Simulation summary

Q: What does PBEsol give for tetragonal Al1 Rh1 Ru1 Ta1 (P4mm)?
A: The volume per atom is 14.4 Å^3/atom.

Q: What does r2SCAN give for cubic ordered Mg₀.₂₅Cd₀.₇₅Te (P4̄3m)?
A: The volume per atom is 34.9 Å^3/atom.

Task: estimate the PBEsol result for cubic ordered Hf₀.₇₅Zr₀.₂₅N (Pm3̄m).
Answer: volume per atom 11.5 Å^3/atom

Q: What does PBEsol give for zinc-blende cadmium(II) selenide (1.5 GPa)?
A: The volume per atom is 27.5 Å^3/atom.
Experiment gives CdSe (P63mc) at ambient pressure a volume of 28.05 Å³/atom (diffraction).

Q: What does LAK give for zinc-blende aluminium phosphide (under uniaxial strain of -1% in the [111] direction)?
A: The volume per atom is 20.6 Å^3/atom.

Task: estimate the PET-OMAD-S (machine-learned potential) result for zinc-blende BeS (F-43m) (-3% uniaxial strain along [111]).
Answer: volume per atom 13.9 Å^3/atom

Task: estimate the PET-OMat-S+D3(BJ) (machine-learned potential) result for orthorhombic Pt1 Rb2 S2 (Immm).
Answer: volume per atom 25.8 Å^3/atom
Measurements on it find a volume of 26.33 Å³/atom (diffraction).

Task: estimate the PBE result for galena (PbS) (Fm-3m) (+2% biaxial strain in the (001) plane).
Answer: volume per atom 28.0 Å^3/atom
As measured, unstrained PbS (Fm-3m) has a volume of 25.91 Å³/atom (150 K, diffraction).

Q: What does PET-MAD-S 1.6 (machine-learned potential) give for tetragonal ordered Sn₀.₅Ge₀.₂₅Si₀.₂₅ (P4̄m2)?
A: The volume per atom is 28.2 Å^3/atom.

Q: What does BLYP give for tetragonal Al1 Cu1 Ni1 (I4mm)?
A: The volume per atom is 12.8 Å^3/atom.

Task: estimate the EAM (force field) result for niobium metal (12 GPa).
Answer: volume per atom 17.0 Å^3/atom
In the lab, Nb (Im-3m) at ambient pressure shows a volume of 17.98 Å³/atom (diffraction).

Task: estimate the PET-OMAD-S (machine-learned potential) result for vacancy-ordered double perovskite cesium hexachlorostannate(IV) (3 GPa).
Answer: volume per atom 26.2 Å^3/atom
In experiments on Cs2SnCl6 (Fm-3m) at ambient pressure, the volume is 30.77 Å³/atom (diffraction).

Q: What does PBEsol give for tetragonal B1 Ga1 Sb2 (P4̄m2)?
A: The volume per atom is 22.9 Å^3/atom.

Q: What does PBEsol give for antifluorite dilithium selenide ((001) plane strained biaxially by +1%)?
A: The volume per atom is 17.8 Å^3/atom.
When unstrained Li2Se (Fm-3m) is measured, the volume is 18.05 Å³/atom (diffraction).

Q: What does PBEsol give for rock-salt TiN (Fm-3m) (at 2.5 GPa)?
A: The volume per atom is 9.2 Å^3/atom.
In the lab, TiN (Fm-3m) at ambient pressure shows a volume of 9.49 Å³/atom (diffraction).

Task: estimate the PET-OMAD-S (machine-learned potential) result for 2H delafossite copper indium oxide.
Answer: volume per atom 13.7 Å^3/atom
Experiment gives CuInO2 (R-3m) a volume of 13.60 Å³/atom (diffraction).